Simulation summary

carbon (space group Fd-3m, #227) was studied in HSE03, where its calculated band gap equals 5.1 eV. As measured, C (Fd-3m) has a band gap of 5.5 eV (diamond, 300 K).
bismuth ferrite (space group C2/m, #12) was studied in revPBE (remark: not the ground state), where its calculated band gap equals 0.0 eV.
Ge3 La1 Rh1 (space group I4mm, #107) ((110) in-plane biaxial strain of +1.5%) was studied in optB88-vdW, where its calculated band gap equals 0.0 eV. In the lab, unstrained Ge3 La1 Rh1 (I4mm) shows a band gap of 0 eV (a metal, no gap).
ordered Sn0.125Ge0.875 (space group P3m1, #156) ((0001) in-plane biaxial strain of +1.5%) was studied in HSE03 (remark: doubtful: the step to a band edge, which was taken from another method's bands, may not hold here), where its calculated band gap equals 0.0 eV. Measurements on Sn0.125Ge0.875 (alloy, Fd-3m) find a band gap of 0.46 eV (film, 295 K, photoluminescence peak).
Co1 Ru1 (space group P21/m, #11) (cell parameters taken from CoFe) was studied in PBEsol, where its calculated band gap equals 0.0 eV.
ordered Hf0.5Zr0.5O2 (space group P-4m2, #115) (ε_biax = +1.6% in the (110) plane, all other strains zero) was studied in GW (G₀W₀@PBE), where its calculated band gap equals 5.8 eV.
Within GW (G₀W₀@PBE), RbKSn2O3 (space group R-3m) is found to have a calculated band gap of 1.6 eV.
KAg3Se2 (space group C2/m) (+2.4% biaxial strain in the (010) plane, other dimensions held) was studied in PBEsol, where its calculated band gap equals 0.0 eV. In the lab, unstrained KAg3Se2 (C2/m) shows a band gap of 1.0 eV (powder, UV-vis spectroscopy).
Within vdW-DF-cx, RuMnPtNi (space group Pmmm) is found to have a calculated band gap of 0.0 eV.
Within LDA, ordered Sc0.5In0.25Al0.25N (space group P2/m, #10) is found to have a calculated band gap of 1.3 eV.
ordered Sn0.5Ge0.5N (space group Ima2, #46) ((001) in-plane biaxial strain of -1%) was studied in PBE0@PBE, where its calculated band gap equals 1.9 eV.
ordered GeSe0.5Te0.5 (space group P3m1, #156) ([11-20] axis strained uniaxially by +1.5%) was studied in HSE06, where its calculated band gap equals 0.5 eV.
Within HSE06@PBE, GaAl4Sb5 (space group Imm2) (-0.75% biaxial strain in the (100) plane) is found to have a calculated band gap of 1.4 eV. Experimentally, Al0.8Ga0.2Sb (alloy, F-43m) has a band gap of 1.49 eV (300 K, cast ingot, p-type 8.6e17 to 2.8e18 cm-3, optical).
scandium tantalate (space group Cmc21, #36) (under 10 GPa) was studied in PBEsol, where its calculated band gap equals 3.7 eV.
Within r2SCAN+D3(BJ), indium (space group Im-3m, #229) is found to have a calculated band gap of 0.0 eV. Measurements on In (I4/mmm) find a band gap of 0 eV (a metal, no gap).
Within PBEsol, HfTi2Nb2N5 (space group R3m) (-2% uniaxial strain along [11-20]) is found to have a calculated band gap of 0.0 eV.
Within PBEsol, C3 Ge1 Si3 Sn1 (space group P3m1, #156) is found to have a calculated band gap of 0.0 eV.
Within r2SCAN, zinc aluminum selenide (space group I-4, #82) ([001] axis strained uniaxially by -2%) is found to have a calculated band gap of 2.8 eV. In the lab, unstrained ZnAl2Se4 (I-4) shows a band gap of 3.5 eV (single crystal, 298 K).
ordered Sn0.25Si0.75 (space group P-4m2, #115) ([110] axis strained uniaxially by +2.25%) was studied in GW (G₀W₀@PBE), where its calculated band gap equals 0.6 eV.
ordered Ga0.5Al0.5N (space group P3m1, #156) was studied in GW (G₀W₀@PBE), where its calculated band gap equals 4.2 eV.
Within rev-vdW-DF2, HfPtS4 (space group P2/m) (+1.6% uniaxial strain along [001]) is found to have a calculated band gap of 0.7 eV.
ordered GaP0.5As0.25Sb0.25 (space group Amm2, #38) was studied in r2SCAN+D4, where its calculated band gap equals 0.4 eV.
beta′-AuZn (under 15 GPa) was studied in r2SCAN+SOC, where its calculated band gap equals 0.0 eV. As measured, AuZn (CsCl type, Pm-3m) at ambient pressure has a band gap of 0 eV (a metal, no gap).
Within PBEsol, wolframite-type ScNbO4 (space group P2/c) (+2% biaxial strain in the (001) plane) is found to have a calculated band gap of 3.5 eV. Experiment gives ScNbO4 (P2/c) an optical gap of 4.8 eV (from a fit with excitons, not a Tauc plot, at room temperature, by diffuse reflectance, on a powder).
Ga3 In1 N6 Sc2 (space group P31m, #157) was studied in PBE, where its calculated band gap equals 2.0 eV.
Within vdW-DF-cx, barium triselenide (space group P-421m, #113) ((001) in-plane biaxial strain of +1.5%) is found to have a calculated band gap of 0.9 eV. In the lab, unstrained BaSe3 (P-421m) shows a band gap of 1.6 eV (powder, optical absorption edge).
Within rSCAN, TiMn2 Laves phase (ε_biax = -2.25% in the (0001) plane, all other strains zero) is found to have a calculated band gap of 0.0 eV.
ordered AlTe0.5Se0.25S0.25 (space group P3m1, #156) was studied in PBE+D3(BJ), where its calculated band gap equals 0.9 eV.
As1 I2 Lu1 Pb1 (space group P-6m2, #187) was studied in HSE06, where its calculated band gap equals 1.3 eV.
Within HSEsol, ordered Hf0.5Zr0.25Ti0.25S2 (space group I-42m, #121) is found to have a calculated band gap of 1.5 eV.
Within PBEsol, Ba1 Cu1 F1 Te1 (space group P4/nmm, #129) is found to have a calculated band gap of 0.9 eV. Experiment gives it a band gap of 2.3 eV (P4/nmm, 298 K, bulk).
Within GLLB-SC, aktashite (Cu6Hg3As4S12) ([0001] axis strained uniaxially by -1.5%) is found to have a calculated band gap of 1.2 eV.